First-principles data

orthorhombic Ca2SrGeI2 in Fddd, No. 70 | DFT-HSE06 | calculated minimum direct band gap 1.26 eV
monoclinic magnesium orthotellurate (Mg3TeO6) in C2/c, No. 15 | DFT-HSE06 | calculated minimum direct band gap 4.85 eV
TlYCl6 in P21/c | DFT-HSE06 | calculated minimum direct band gap 2.60 eV | calculated Eg (with SOC) 2.59 eV
Mg5Ti3O8 in P-6m2 | DFT-HSE06 | calculated minimum direct band gap 1.97 eV
tetragonal Nb4HfBa3O15 in P4bm, No. 100 | DFT-HSE06 | calculated minimum direct band gap 3.68 eV
cubic Ca7Si2As2 in Fd-3m, No. 227 | DFT-HSE06 | calculated minimum direct band gap 1.02 eV | calculated Eg (with SOC) 1.01 eV
rhombohedral lithium bismuthate (LiBiO3) in R-3, No. 148 | DFT-HSE06 | calculated minimum direct band gap 2.88 eV | calculated Eg (with SOC) 2.71 eV [experimental value: LiBiO3 (Pccn): optical gap 1.63 eV (diffuse reflectance), optical gap 1.7 eV (diffuse reflectance)]
orthorhombic ordered In0.25Ga0.75N in Pmn2_1, No. 31 | DFT-HSE06 | calculated minimum direct band gap 2.33 eV | calculated Eg (with SOC) 2.33 eV [experimental value: In0.25Ga0.75N (alloy, wurtzite, P63mc): band gap 2.71 eV (film, spectroscopic ellipsometry)]
delafossite silver aluminum oxide in R-3m, No. 166 | DFT-HSE06 | calculated minimum direct band gap 4.15 eV | calculated Eg (with SOC) 2.80 eV [experimental value: optical gap 3.6 eV (powder, diffuse reflectance)]
orthorhombic ordered Mg0.5Zn0.5O in Pmc2_1, No. 26 | DFT-HSE06 | calculated minimum direct band gap 3.84 eV | theoretical density 4.26 g/cm3 | formation energy with respect to competing phases 40 meV atom⁻¹ [experimental value: Mg0.5Zn0.5O (alloy, P63mc): band gap 4.5 eV (film)]
GaAl(BO3)2 in R-3 | DFT-HSE06 | calculated minimum direct band gap 7.15 eV | calculated Eg (with SOC) 7.14 eV
tetragonal ThPt2O4 in I4_1/a, No. 88 | DFT-r2SCAN | calculated minimum direct band gap 0.81 eV
orthorhombic Sn3O2F2 in Pbcn, No. 60 | DFT-HSE06 | calculated minimum direct band gap 1.30 eV | calculated Eg (with SOC) 1.30 eV
rhombohedral Ge3As2Te6 in R-3m, No. 166 | DFT-HSE06 | calculated minimum direct band gap 0.44 eV
triclinic Ba8Ti4O17 in P1, No. 1 | DFT-HSE06 | calculated minimum direct band gap 5.82 eV | calculated Eg (with SOC) 5.76 eV
monoclinic AgCsTeS3 in P2_1/c, No. 14 | DFT-HSE06 | calculated minimum direct band gap 2.79 eV
Li4WO5 in C2/c | DFT-HSE06 | calculated minimum direct band gap 5.27 eV [experimental value: Li4WO5 (P-1): band gap 4.12 eV (powder, UV-Vis diffuse reflectance)]
triclinic GeSiS3 in P-1, No. 2 | r2SCAN+rVV10 | calculated minimum direct band gap 1.57 eV
Cs10LiBiCu4Nb4Te20 in C2 | DFT-HSE06 | calculated minimum direct band gap 0.75 eV | calculated Eg (with SOC) 0.67 eV
rhombohedral Sn3Sb2SeI4 in R3m, No. 160 | DFT-HSE06 | calculated minimum direct band gap 0.68 eV
monoclinic GaO2H2F in P2_1/c, No. 14 | DFT-HSE06 | calculated minimum direct band gap 6.12 eV | calculated Eg (with SOC) 6.10 eV | theoretical density 4.00 g/cm3 | formation energy with respect to competing phases 8 meV atom⁻¹
rhombohedral Sn4NaK3O6 in R3, No. 146 | DFT-HSE06 | calculated minimum direct band gap 1.62 eV | calculated Eg (with SOC) 1.51 eV
As4S3 in Pnma | HSE06+D3 | calculated minimum direct band gap 2.52 eV | theoretical density 3.86 g/cm3 | formation energy with respect to competing phases 39 meV atom⁻¹ [experimental value: density 3.58 g/cm³ (dimorphite)]
rhombohedral magnesium carbodiimide (MgCN2) in R-3m, No. 166 | DFT-HSE06 | calculated minimum direct band gap 5.90 eV
rhombohedral Ir2Ba3O9 in R-3m, No. 166 | DFT-HSE06 | calculated minimum direct band gap 1.97 eV
monoclinic Al6RbSi2F27 in C2, No. 5 | DFT-HSE06 | calculated minimum direct band gap 9.42 eV
monoclinic Ga6Ca5O14 in Cm, No. 8 | DFT-HSE06 | calculated minimum direct band gap 4.82 eV
Sr2LaVO3N2 in P21/c | DFT-HSE06 | calculated minimum direct band gap 3.37 eV
CIPS (CuInP2S6) in Cc | DFT-HSE06 | calculated minimum direct band gap 2.66 eV | calculated Eg (with SOC) 2.61 eV
rhombohedral ordered Sn0.875Ge1.125O3 in R3, No. 146 | DFT-r2SCAN | calculated minimum direct band gap 3.37 eV
KNa3Ga4Te8 in Cc | DFT-HSE06 | calculated minimum direct band gap 1.82 eV | calculated Eg (with SOC) 1.69 eV
PbSn2GeTe4 in R3m | DFT-HSE06 | calculated minimum direct band gap 0.69 eV | calculated Eg (with SOC) 0.30 eV